Computed values

orthorhombic ScCuOTe [Pmm2], +2% (001) biaxial strain by PBEsol -> lowest optical phonon at the zone centre (negative if imaginary) 62.83 cm⁻¹
rhombohedral CoFe [R-3m] by PBE -> density of states within about 0.2 eV of the Fermi level 1.225 states/eV per atom, mean Fermi velocity 2.763 10⁵ m/s, spin polarisation near the Fermi level -31.91 %, largest spin moment on one atom 2.384 μB [experimental value: CoFe (Pm-3m): ordered moment 2.9 μB (for Fe, ordered alloy, neutron diffraction and magnetometer)]
CuPt-ordered GaAlAs2 [R3m], -2.25% uniaxial strain along [0001] by SevenNet-l3i5 (machine-learned potential) -> lowest optical phonon at the zone centre (negative if imaginary) 67.73 cm⁻¹
orthorhombic BaSnRu2O6 [Imm2] by SevenNet-0 (machine-learned potential) -> lowest optical phonon at the zone centre (negative if imaginary) 87.99 cm⁻¹
RbCdNiF6 [Imma] by PBE+U -> lattice constant a 7.372 Å, lattice constant b 7.619 Å, lattice constant c 9.892 Å
orthorhombic TaIrO4 [Cmmm] by RPBE -> density of states within about 0.2 eV of the Fermi level 0.241 states/eV per atom
Sc3Mn3Sn2 [P-6m2] by MACE-MPA-0 (machine-learned potential) -> lowest optical phonon at the zone centre (negative if imaginary) 46.06 cm⁻¹
hexagonal ordered Ba0.5Sr0.5Cd5 [P6/mmm] by PET-OMAD-S (machine-learned potential) -> shear modulus (Hill average) 23.77 GPa, Young's modulus (Hill average) 60.99 GPa, elastic constant C11 72.37 GPa, elastic constant C12 28.37 GPa, elastic constant C13 32.80 GPa, elastic constant C33 93.16 GPa
monoclinic CoSb2 by PBE -> density of states within about 0.4 eV of the Fermi level 0.309 states/eV per atom, energy relative to the Pnnm structure -8.53 meV/atom
rhombohedral PdAu [R-3m], (10-10) in-plane biaxial strain of +3.6%, no out-of-plane cell relaxation by PBEsol -> mean Fermi velocity 4.942 10⁵ m/s, energy relative to the unstrained cell 45.83 meV/atom, mean in-plane stress, positive in tension 11.80 GPa
cubic ordered Sc0.25In0.75N [Pm-3m], ε_[111] = +2.4%, uniaxial by PET-MAD-S 1.6 (machine-learned potential) -> energy relative to the unstrained cell 7.013 meV/atom, uniaxial stress, positive in tension 7.695 GPa
t-ZrO2, ε_[001] = +1.5%, uniaxial by rigid-ion Morse (force field) (remark: doubtful: this method may have relaxed the cell to another structure than the given one; without LO-TO splitting) -> highest zone-center phonon frequency 717 cm⁻¹ [experimental value: unstrained ZrO2 (tetragonal, P42/nmc): highest zone-centre phonon 648 cm⁻¹ (powder, Raman spectroscopy)]